DFT results

Q: What does PBEsol give for W substituting for Ti (8-fold site) in Ti5Si3 (space group P63/mcm) (1 in 20)?
A: The substitution energy is 0.56 eV.

Task: estimate the LDA result for a neutral Mg-on-Zn antisite (site 1 of 2) in MgCdZnO3 (space group P2/m) (24-atom cell, from the pure elements) (remark: doubtful: it includes the strain energy of another functional's geometry).
Answer: formation energy E_f -2.96 eV

Task: estimate the PBEsol result for Cd3SSeTe (space group Cc).
Answer: lowest ω_opt(Γ) (< 0 if imaginary) 32.63 1/cm

Task: estimate the AM05 result for the neutral indium vacancy (site 2 of 4) in GaIn₂P₂As (space group Pm) (24-atom simulation cell).
Answer: computed largest gap near E_F 0.316 eV and computed highest occupied to lowest unoccupied eigenvalue gap 0.000 eV

Task: estimate the r2SCAN result for neutral nickel on the cobalt site (next to 9 Co and 3 Ni) in Ni₃PdCo₄ (space group C2/m) (32-atom simulation cell).
Answer: average DOS within approximately ±0.4 eV of the Fermi level 0.947 states/eV per atom, spin polarization near the Fermi level -71.30 %, total spin magnetic moment of the cell 38.92 μ_B and largest atomic spin magnetic moment 2.044 μ_B

Q: What does LDA give for In substituting for Si in LaZnSi (space group P63/mmc) (1 in 12) (remark: doubtful: it includes the strain energy of another functional's geometry)?
A: The substitution energy is 0.92 eV.

Task: estimate the vdW-DF3-opt2 result for AlPd₃Sc₂ (space group P3̄m1).
Answer: average DOS within approximately ±0.4 eV of the Fermi level 0.575 states/eV per atom

Task: estimate the PBEsol result for the (10-11) surface of Ti2V4W3 (space group P-3m1) (10.2 Å film).
Answer: γ_surf 2.92 J/m^2

Task: estimate the HSE06 result for Zn₃BeS₄ (space group I4̄2m).
Answer: E_form -1.02 eV per atom

Q: What does r2SCAN give for a (110) slab of GaZnRhIr (space group F4̄3m) (thickness t = 4.2 Å)?
A: The workfunction is 4.90 eV.

Task: estimate the HSEsol result for a (010) film of Ag2PdF4 (about 9 Å thick (on the ordered crystal's own axes), with H for the outermost F).
Answer: computed E_gap 2.14 eV

Q: What does LDA give for a (010) slab of Rh2O3(II)-type indium oxide (thickness t = 11.1 Å)?
A: The E_vac − E_CBM is 6.51 eV.
Measurements on In2O3 (Ia-3) find an electron affinity of 4.5 eV.

Q: What does SevenNet-0 (machine-learned potential) give for SnNbBa₂O₆ (space group Fm3̄m)?
A: The E_form is -2.50 eV per atom.

Task: estimate the PBEsol result for a (112̄0) slab of Y₂SiSe (space group R3̄m) (thickness t = 6.1 Å).
Answer: workfunction 3.61 eV

Q: What does PBEsol give for Ir4Pt2Al3Co3 (space group I4/mmm)?
A: The Ir₂PtAl₃–Ir₂PtCo₃ mixing energy (P4/mmm endmembers as reference) is 55.04 meV per atom, the VRH Poisson's ratio is 0.309, the polycrystalline longitudinal sound velocity is 5.185 km/s, the aggregate shear-wave velocity V_S is 2.725 km/s and the elastic Debye temperature θ_D is 384.4 K.

Q: What does r2SCAN give for Ga₂Pd₄ScMg (space group R3̄m)?
A: The average DOS within approximately ±0.2 eV of the Fermi level is 0.388 states/eV per atom.

Task: estimate the PBEsol result for the neutral indium vacancy (site 2 of 2) in indium sulfide (space group Fddd) (S-rich environment, 40 atoms per supercell).
Answer: formation energy E_f 3.30 eV

Q: What does PBEsol give for neutral interstitial vanadium in AlVTi₅C₃ (space group R3m) (40-atom cell, μ_i = μ_i(pure element)) (remark: doubtful: the cells may differ in a second way, such as a distortion that only some of them made, so their differences needn't come from the stated change)?
A: The formation energy E_f is 3.30 eV.

Task: estimate the r2SCAN result for the neutral palladium vacancy (next to 3 In and 9 Pd) in InPd₅ (space group R32) (Pd-rich environment, 24 atoms per supercell).
Answer: formation energy E_f 0.96 eV

Q: What does r2SCAN give for the neutral silicon vacancy (next to 2 C and 2 Ge) in ordered Sn₀.₅Si₃.₅Ge₃C (space group Imm2) (32-atom cell, μ_i = μ_i(pure element))?
A: The formation energy E_f is 0.24 eV.

Q: What does vdW-DF-C09 give for an indium-for-niobium substitution in NbLaBa₂O₆ (space group C2/m) (substituted fraction x = 1/4)?
A: The computed largest gap near E_F is 2.593 eV and the computed highest occupied to lowest unoccupied eigenvalue gap is 0.000 eV.

Q: What does PBEsol give for Mo₃Ti₄ (space group Cm)?
A: The average DOS within approximately ±0.2 eV of the Fermi level is 1.177 states/eV per atom, the VRH shear modulus G is 54.04 GPa, the Young's modulus (Voigt–Reuss–Hill average) is 146.2 GPa, the VRH Poisson's ratio is 0.353, the polycrystalline longitudinal sound velocity is 5.729 km/s and the aggregate shear-wave velocity V_S is 2.731 km/s.

Task: estimate the r2SCAN result for a (100) slab of V₃C (space group Pmmn) (thickness t = 4.1 Å).
Answer: average nearest-neighbor distance 2.015 Å, z_max − z_min of the slab's atomic positions 2.792 Å and shortest interatomic distance 1.970 Å

Q: What does r2SCAN give for neutral platinum on the rhodium site in PtRh₂ (space group I4/mmm) (Pt-rich environment, 27 atoms per supercell)?
A: The formation energy E_f is -0.03 eV.

Q: What does PET-OMat-S (machine-learned potential) give for Pb₅SnSeTe₃S₂ (space group Pm)?
A: The atomic volume is 33.0 Å³ per atom.

Q: What does r2SCAN+rVV10 give for a copper-for-lithium substitution (site 2 of 2) in Föppl-structure lithium peroxide (with 6.25% copper)?
A: The largest atomic spin magnetic moment is 0.184 μ_B.

Q: What does vdW-DF-cx give for Tl₂SrO₂ (space group R3̄m)?
A: The atomic volume is 20.8 Å³ per atom.

Q: What does PBEsol give for the (110) surface of K2NiO2 (space group I4/mmm) (5.5 Å film)?
A: The magnetic moment is 0.40 μB per atom.

Q: What does LDA give for a neutral Pd vacancy in SrPd2ZnGa (space group I-4m2) (25-atom cell, from the pure elements) (remark: doubtful: it includes the strain energy of another functional's geometry)?
A: The formation energy E_f is 1.66 eV.

Task: estimate the r2SCAN result for a (110) slab of zircon-type holmium orthovanadate (thickness t = 7.5 Å).
Answer: computed E_gap 2.41 eV
In the lab, bulk HoVO4 (I41/amd) shows a band gap of 3.79 eV (optical absorption).

Q: What does HISS give for AlIrF₆ (space group R3̄)?
A: The computed largest gap near E_F is 5.797 eV and the computed highest occupied to lowest unoccupied eigenvalue gap is 5.797 eV.

Task: estimate the LDA result for a (11-20) film of GaTi₆N (~12 Å thick, indexed on the ordered crystal's axes, outermost Ti replaced by Hf).
Answer: average DOS within approximately ±0.2 eV of the Fermi level 1.219 states/eV per atom